Calculated properties

hybrid DFT (HSE06) run on Mg2PbZnS4 [P3m1] finished: conduction-band effective mass = 0.73 m₀
DFT (PBEsol) run on NbC2 [P6/mmm, No. 191] finished: D(E) averaged from about 0.2 eV below to about 0.2 eV above EF = 0.447 states/eV per atom, mean carrier speed at the Fermi energy = 8.431 10⁵ m/s
PBEsol+SOC run on Ru2Mn [P-3m1], on the lattice of Fe2Mn finished: net magnetization = 0.46 Bohr magnetons per atom
hybrid DFT (HSE06) run on Ag3BiSe4 [Fmm2] finished: D(E) averaged from about 0.4 eV below to about 0.4 eV above EF = 0.298 states/eV per atom
MACE-MPA-0 (machine-learned potential) run on Sc3Sb2Te [P6_3/mmc, No. 194], -1% uniaxial strain along [1-100] finished: energy difference ΔE with respect to the unstrained lattice = 0.659 meV atom⁻¹, uniaxial stress (+ tensile, − compressive) = -0.825 GPa
DFT (r2SCAN) run on MgBi2O6 [P-31m, No. 162] finished: single-crystal elastic constant C44 = 52.20 GPa, isotropic Poisson ratio (VRH) = 0.297, vL (polycrystal) = 4.821 km/s, transverse elastic wave velocity in the polycrystal = 2.591 km/s, θD^el = 367.5 K
optB88-vdW run on K4IrS4 [C2/m] (remark: not the ground state; doubtful: it includes the strain energy of another functional's geometry) finished: formation enthalpy = -0.93 eV per atom
hybrid DFT (HSE06) run on Mg2LaTaO6 [R-3, No. 148] finished: calculated minimum direct band gap = 5.917 eV, median optical excitation energy = 10.20 eV
DFT (r2SCAN) run on MnSn6 [Cmcm, No. 63] finished: net magnetization = 0.49 Bohr magnetons per atom
HSE06@PBE run on rock salt NaCl, +2.25% biaxial strain in the (110) plane, other dimensions held finished: calculated bandgap = 6.24 eV; vs measured: unstrained NaCl (Fm-3m): band gap 8.81 eV
DFT (PBEsol) run on SnPtS2Te2 [Imm2, No. 44], -1% uniaxial strain along [010] finished: calculated bandgap = 0.00 eV
MACE-MPA-0 (machine-learned potential) run on MoRu6Co [Cmm2, No. 35], -1.6% uniaxial strain along [010] finished: energy difference ΔE with respect to the unstrained lattice = 5.590 meV atom⁻¹, uniaxial stress (+ tensile, − compressive) = -8.140 GPa
SevenNet-l3i5 (machine-learned potential) run on Fe4Ni2GaSn [P-4m2] (remark: doubtful: it relaxed to a cell whose proportions differ from the given one's by over 8%) finished: single-crystal elastic constant C44 = 71.83 GPa, isotropic Poisson ratio (VRH) = 0.387, vL (polycrystal) = 4.826 km/s, transverse elastic wave velocity in the polycrystal = 2.074 km/s, θD^el = 299.5 K
DD-r2SCANH run on Mg2YSbO6 [R3], on the lattice of Mg2YBiO6 finished: calculated bandgap = 6.35 eV
DFT (PBEsol) run on Ga3AlN3Sb [Pm, No. 6] finished: D(E) averaged from about 0.2 eV below to about 0.2 eV above EF = 0.189 states/eV per atom
DFT (r2SCAN) run on TaNbPd [P4/nmm, No. 129], -1.5% biaxial strain in the (001) plane finished: V/N = 16.7 Å³ per atom
HSE06@PBE run on PbSO3 [P21/m], +1.2% shear strain between [010] and [100] finished: calculated bandgap = 4.36 eV
MACE-MPA-0 (machine-learned potential) run on KSmSe2 [R-3m] finished: formation enthalpy = -1.77 eV per atom
DFT (LDA) run on CS2 [P4_2/mnm, No. 136], at 1 GPa (remark: without LO-TO splitting) finished: highest phonon wavenumber at q = 0 (without LO–TO splitting) = 1525 1/cm; vs measured: CS2 (Cmce) at ambient pressure: highest zone-centre phonon 1530 cm⁻¹ (ATR infrared)
DFT (PBEsol) run on EuSrTi2O6 [I-42m, No. 121] finished: V/N = 11.7 Å³ per atom
DFT (PBEsol) run on FeCd2SeTe2 [C2/m, No. 12], on the lattice of FeGe2SeTe2 (remark: doubtful: the cell's symmetry or starting geometry may have kept it from a lower structure) finished: D(E) averaged from about 0.4 eV below to about 0.4 eV above EF = 0.784 states/eV per atom, largest local magnetic moment (spin contribution) = 2.656 μ_B
MACE-MPA-0 (machine-learned potential) run on ordered In0.5Al1.5NAs [R3m, No. 160] finished: formation enthalpy = -0.45 eV per atom
HISS run on U2CoS5 [C2/c, No. 15], +1.5% biaxial strain in the (001) plane finished: largest local magnetic moment (spin contribution) = 1.853 μ_B
DFT (LDA) run on GeCl3F3Si [C2/m, No. 12], at 2 GPa finished: hole effective mass (harmonic mean over directions) = 1.422 m₀